First-principles data

hybrid DFT (HSE06) run on BaGeAs2O6 (P-3m1) finished: calculated minimum direct band gap = 4.12 eV, ρ = 4.49 g/cm³
hybrid DFT (HSE06) run on Ba4ZrTi2SnO12 (P63mc) finished: calculated minimum direct band gap = 4.22 eV, ρ = 6.24 g/cm³
HSEsol run on titanium platinum silicide (TiPtSi) (#216) finished: calculated minimum direct band gap = 2.71 eV, ρ = 9.16 g/cm³, formation energy with respect to competing phases = 47 meV/atom
r²SCAN+rVV10 run on NaBaTaNbO5N (P4mm) finished: calculated minimum direct band gap = 2.24 eV
hybrid DFT (HSE06) run on cesium tantalum oxide (CsTaO3) (#148) finished: calculated minimum direct band gap = 5.71 eV, calculated fundamental gap including spin–orbit effects = 5.70 eV, ρ = 6.36 g/cm³, formation energy with respect to competing phases = 33 meV/atom
hybrid DFT (HSE06) run on thallium vanadium oxide (Tl5VO5) (#82) finished: calculated minimum direct band gap = 2.62 eV
hybrid DFT (HSE06) run on GeAsTe (#52) finished: calculated minimum direct band gap = 1.85 eV
hybrid DFT (HSE06) run on Be5CN2 (#119) finished: calculated minimum direct band gap = 3.55 eV, ρ = 2.61 g/cm³, formation energy with respect to competing phases = 111 meV/atom
DFT (r2SCAN) run on CdAl2GeP4 (I-42m) finished: calculated minimum direct band gap = 2.09 eV
hybrid DFT (HSE06) run on CsBaYWO6 (#216) finished: calculated minimum direct band gap = 3.96 eV
hybrid DFT (HSE06) run on LiSbO2 (#15) finished: calculated minimum direct band gap = 3.88 eV
hybrid DFT (HSE06) run on CuIn2AsS2 (#119) finished: calculated minimum direct band gap = 0.64 eV
hybrid DFT (HSE06) run on silver aluminum selenide (AgAlSe2) (#33) finished: calculated minimum direct band gap = 2.47 eV; vs experiment: AgAlSe2 (chalcopyrite, I-42d): band gap 2.55 eV
hybrid DFT (HSE06) run on TlCu2SbSe4 (#152) finished: calculated minimum direct band gap = 0.91 eV
hybrid DFT (HSE06) run on SbAsSe3 (#160) finished: calculated minimum direct band gap = 0.66 eV
hybrid DFT (HSE06) run on magnesium tin nitride (MgSnN2) (#26) finished: calculated minimum direct band gap = 2.17 eV; vs experiment: MgSnN2 (alloy, Fm-3m): band gap 2.3 eV